First-principles data

SrYCo4C4 (F222), on the lattice of SrYIr4C4 by revPBE => electronic density of states near the Fermi level (within about 0.2 eV) 0.858 states/eV per atom
Zr3TiO6Te2 (Pm), +1.6% biaxial strain in the (010) plane, other dimensions held by r²SCAN => mean nearest-neighbour distance 2.136 Å, shortest Te–X distance (X in the first shell) 2.719 Å, first-shell Te bond distance (max.) 2.916 Å
chalcopyrite CuGaTe2, on the lattice of CuAlTe2 by PBE => theoretical electronic band gap 0.2 eV; vs measured: unstrained CuGaTe2 (chalcopyrite, I-42d): band gap = 1.23 eV
Nb3VC2N2 (P3m1) by r²SCAN => electronic density of states near the Fermi level (within about 0.2 eV) 0.550 states/eV per atom
CdMnSe2 (C2/m), +1% biaxial strain in the (010) plane by PBEsol => first-shell Se bond distance (max.) 2.854 Å, ε_⊥ (normal to the (010) plane) -1.016 %
4H-ZnS by PBEsol => softest optical mode frequency at q = 0 (negative if unstable) 55.41 cm-1, relative permittivity ε_r (electronic contribution, averaged over directions) 6.062; vs measured: ZnS (phase not stated): electronic permittivity = 5.13 (single crystal, square of refractive index extrapolated to long wavelength, prism refraction)
tetragonal WSi2 by SevenNet-0 (machine-learned potential) => volume 14 Å³/atom; vs measured: volume = 13.48 Å³/atom (diffraction)
PbB2CGe (Ima2), at 3 GPa by PBEsol => unit-cell parameter a 8.435 Å, unit-cell parameter b 6.421 Å, unit-cell edge length c 5.557 Å, calculated density 6.918 g/cm³, mean nearest-neighbour distance 1.875 Å, shortest Ge–X distance (X in the first shell) 1.976 Å